Crystal; Symmetry; Case; Method; Remark; Result; measured
Th2PAsO; P2/m, No. 10; -; TASK; doubtful: the gap is so narrow that the bands may be inverted; orientationally averaged effective hole mass (harmonic average) 0.486 mₑ; -
hexagonal ditantalum nitride; P-31m, No. 162; Cr_Ta, site fraction 1/18; PBEsol+DMFT; -; "long-time d-shell moment in the paramagnet (maximum over sites) 1.423 Bohr magnetons; maximum instantaneous local moment of a d shell 2.455 Bohr magnetons"; -
Pb3SSe2; P-1; neutral Pb interstitial, 24-atom cell; r²SCAN+SOC; -; computed E_LUMO − E_HOMO 0.000 eV; -
Sn2HgO2Cl2; C2/m, No. 12; -; PBEsol; -; "G_VRH 11.79 GPa; VRH Young's modulus 30.68 GPa; highest Γ-point phonon frequency of the simulation cell 490.4 cm^-1; Poisson's ratio νH in the Hill approximation 0.301; longitudinal sound velocity vl (polycrystalline) 2.615 km s⁻¹; transverse sound velocity vt of the polycrystalline aggregate 1.395 km s⁻¹"; -
LaScNi4 intermetallic; F-43m, No. 216; -; LDA; -; electronic density of states near the Fermi level (within about 0.4 eV) 0.712 states/eV per atom; -
RbZnP (rubidium zinc phosphide); P63/mmc, No. 194; -; TM; -; "computed largest energy gap near the Fermi level 0.667 eV; computed E_LUMO − E_HOMO 0.667 eV"; -
SnHfSe3 (tin hafnium selenide); P-1, No. 2; Bi_Hf, site fraction 1/6; PET-OMat-S (machine-learned potential); doubtful: it includes the strain energy of another functional's geometry; substitutional energy 2.6 eV; -
aluminum vanadate; F-43m, No. 216; Ge_Al, site fraction 1/8; BEEF-vdW; doubtful: it includes the strain energy of another functional's geometry; substitutional energy 5.2 eV; -
CsNaPb2Br6 (cesium sodium lead bromide); R3, No. 146; -; revTPSS; -; "computed largest energy gap near the Fermi level 2.673 eV; computed E_LUMO − E_HOMO 2.673 eV"; -
Ga2Al3BAs6; Cm; neutral Ga interstitial, 72-atom cell; LDA; -; "cell spin magnetic moment 1 Bohr magnetons; maximum spin magnetic moment on a single atom 0.349 Bohr magnetons"; -
Ti2TaSn intermetallic; P42/mmc, No. 131; Ti_Ta (q = 0), supercell of 32 atoms; HISS; -; electronic density of states near the Fermi level (within about 0.4 eV) 0.987 states/eV per atom; -
NaLi2LaBi2 intermetallic; C2/m, No. 12; V_Bi (q = 0), supercell of 24 atoms; DD-PBE0; doubtful; "cell spin magnetic moment 0.250 Bohr magnetons; maximum spin magnetic moment on a single atom 0.021 Bohr magnetons"; -
Al3B4N6As; R3m, No. 160; P_N (site 1 of 6), 4.17% P doping; MS0; -; electronic density of states near the Fermi level (within about 0.4 eV) 0.042 states/eV per atom; -
Ti2MoPd; Fm-3m; (110) surface, 4.4 Å film; PBEsol; -; γ_surf 2.3 J m⁻²; -
Ta6PdRhPt4; I4/mmm; -; MS0; -; formation energy per atom -0.7 eV/atom; -
NiAgCu2 intermetallic; I4/mmm, No. 139; -; HSE06; -; "electronic density of states near the Fermi level (within about 0.2 eV) 0.264 states/eV per atom; average band velocity magnitude at EF 9.429 10⁵ m/s"; -
Fe5Co2Pd2Ni intermetallic; P4/mmm, No. 123; -; WC; -; "electronic density of states near the Fermi level (within about 0.4 eV) 0.905 states/eV per atom; spin polarisation near the Fermi level -61.22 %; maximum spin magnetic moment on a single atom 2.842 Bohr magnetons"; -
Bi2Te3-type indium(III) telluride; R-3m, No. 166; Y_In, site fraction 1/14; HSE06; doubtful: it includes the strain energy of another functional's geometry; substitutional energy -3.7 eV; -
In3GaAl4N8 (indium gallium aluminum nitride); Cm, No. 8; V_Al (q = 0) (site 3 of 4), supercell of 32 atoms; PBEsol; doubtful: the cell isn't fully relaxed; "cell spin magnetic moment 2.438 Bohr magnetons; maximum spin magnetic moment on a single atom 0.505 Bohr magnetons"; -
L12 NbRu3; Pm-3m; Pb substituting for Ru, 1 in 24; r²SCAN+SOC; doubtful: it includes the strain energy of another functional's geometry; substitutional energy 0.8 eV; -
BaIrO5; P-1; -; MACE-MPA-0 (machine-learned potential); -; "G_VRH 15.90 GPa; VRH Young's modulus 41.71 GPa; Poisson's ratio νH in the Hill approximation 0.311; longitudinal sound velocity vl (polycrystalline) 3.035 km s⁻¹; transverse sound velocity vt of the polycrystalline aggregate 1.589 km s⁻¹; Debye temperature from elastic constants 212.6 K"; -
Ag3PSe4; Pmn21; Sb substituting for Ag (site 1 of 2), 1 in 12; HSE06; -; substitutional energy 0.9 eV; -
LiFePb2O6 (lithium iron lead oxide); -; thin film exposing the (010) face, with a thickness of about 8 Å, orientation given in the ordered crystal's own axes; LDA; not the ground state; magnetic moment 0.3 μB/atom; -
disilicon carbide; P2/m, No. 10; -; r2SCAN; -; "a-axis length 4.609 Å; cell length b 3.118 Å; c 10.72 Å"; -
GeBi4Te7; P-3m1, No. 164; Br_Te (site 3 of 4), site fraction 1/21; HSE06; -; "computed largest energy gap near the Fermi level 0.721 eV; computed E_LUMO − E_HOMO 0.000 eV"; undoped GeBi4Te7 (P-3m1): band gap 0.21 eV (powder, temperature dependence of resistivity in the intrinsic region)
NbCuAl2 intermetallic; P4/mmm, No. 123; Pd_Cu, site fraction 1/8; vdW-DF3-opt1; -; substitutional energy -0.7 eV; -
Y2Pt3PdGa2 intermetallic; P3m1, No. 156; Ga_Pd (q = 0), 32-atom supercell, referenced to the pure elements; r²SCAN+SOC; doubtful: it includes the strain energy of another functional's geometry; formation enthalpy 0.4 eV; -
rock-salt zinc oxide; -; Ca_Zn, site fraction 1/27; PBE0-1/3; -; "computed largest energy gap near the Fermi level 4.442 eV; computed E_LUMO − E_HOMO 4.442 eV"; undoped ZnO (hexagonal, P63mc): band gap 3.3 eV
ZrTaSi (zirconium tantalum silicide); P4/nmm, No. 129; B_i (q = 0), 24-atom supercell, referenced to the pure elements; optPBE-vdW; doubtful: it includes the strain energy of another functional's geometry; formation enthalpy 1.1 eV; -
D024 TiPd3; -; Hf_Ti (site 1 of 2), site fraction 1/12; HSE06; doubtful: it includes the strain energy of another functional's geometry; substitutional energy -0.9 eV; -
Sn5Te6 (tin telluride); C2/m, No. 12; (110) facet, 6.2 Å thin film; WC; doubtful: it includes the strain energy of another functional's geometry; γ_surf 0.3 J m⁻²; -
Ag5Cu3 intermetallic; Pmm2, No. 25; Au_Ag (next to 7 Ag and 6 Cu), site fraction 1/20; HSE06; -; electronic density of states near the Fermi level (within about 0.4 eV) 0.239 states/eV per atom; -